Calculated properties

compound & space group & measured & theory & calculated band gap [eV] \\
\hline
cubic ytterbium boride YbB$_{12}$ & Fm$\bar{3}$m, No. 225 & band gap = 0.01 eV (cubic, NaCl-type arrangement of Yb and B12 cubo-octahedra, single crystal, dc resistivity) & LDA & 0.00 \\
orthorhombic indium gallium nitride InGa$_{2}$N$_{3}$ & Cmc2$_{1}$, No. 36 & - & evGW0 & 2.39 \\
monoclinic Ag$_{2}$SiS$_{3}$ & P2$_{1}$/c, No. 14 & - & HSE06 & 2.52 \\
triclinic yttrium copper telluride Y$_{7}$Cu$_{3}$Te$_{12}$ & P1, No. 1 & - & HSE06 & 1.00 \\
triclinic bismuth tin ruthenium oxide Bi$_{16}$Sn$_{15}$RuO$_{56}$ & P$\bar{1}$, No. 2 & - & HSE06 & 2.33 \\
monoclinic cesium titanium oxide Cs$_{2}$Ti$_{4}$O$_{9}$ & C2/m, No. 12 & - & HSE06 & 4.85 \\
rhombohedral yttrium tin iodide Y$_{2}$SnI$_{2}$ & R$\bar{3}$m, No. 166 & - & HSE06 & 0.31 \\
monoclinic bismuth aluminum chromium oxide Bi$_{4}$Al$_{7}$CrO$_{18}$ & P2, No. 3 & - & HSE06 & 3.58 \\